First-principles data

We ran r2SCAN on CaBeO2 in I-42d and found that its cell volume per atom is 10 Å3/atom.

We ran r2SCAN on Ti9Pt7N2 in Pm-3m and found that its cell volume per atom is 14 Å3/atom.

We ran r2SCAN on SrBiSbO6 in P312 and found that its cell volume per atom is 15 Å3/atom.

When Zn3Sn2Ge5P6 in I-43m is calculated with r2SCAN, the cell volume per atom is 22 Å3/atom.

When TlTa6S4 in Pmc2_1 is calculated with r2SCAN, the cell volume per atom is 21 Å3/atom.

We ran r²SCAN+rVV10 on Tl3Si26 in P-3m1 and found that its cell volume per atom is 21 Å3/atom.

When Zr2O2SeS in P2_1 is calculated with r²SCAN+rVV10, the cell volume per atom is 16 Å3/atom.

When fcc Fe23B6 is calculated with r2SCAN, the cell volume per atom is 10 Å3/atom. Experiment gives it a volume of 10.74 Å³/atom (diffraction).

When MgFe2Ir4Al in P4/mmm is calculated with r2SCAN, the cell volume per atom is 14 Å3/atom.

We ran HSE06 on Ag2O3 in Fdd2 (spin-unpolarized) and found that its cell volume per atom is 13 Å3/atom. When Ag2O3 (Fdd2) is measured, the volume is 12.36 Å³/atom (diffraction).

When Pd3AgAu5 in P31m is calculated with r2SCAN, the cell volume per atom is 17 Å3/atom.

We ran r2SCAN on Mg2SnO4 in Pnma and found that its cell volume per atom is 12 Å3/atom.

We ran r2SCAN on Ag8Al7TcF32 in P-1 and found that its cell volume per atom is 13 Å3/atom.

We ran r2SCAN on La3CAs in Pnma and found that its cell volume per atom is 25 Å3/atom.

When TlInGe4Se6S4 in I-4 is calculated with r²SCAN+rVV10, the cell volume per atom is 34 Å3/atom.

We ran r2SCAN on Bi2CdO4 in I4/mmm and found that its cell volume per atom is 17 Å3/atom. As measured, Bi2CdO4 (I41/amd) has a volume of 17.49 Å³/atom (293 K, diffraction).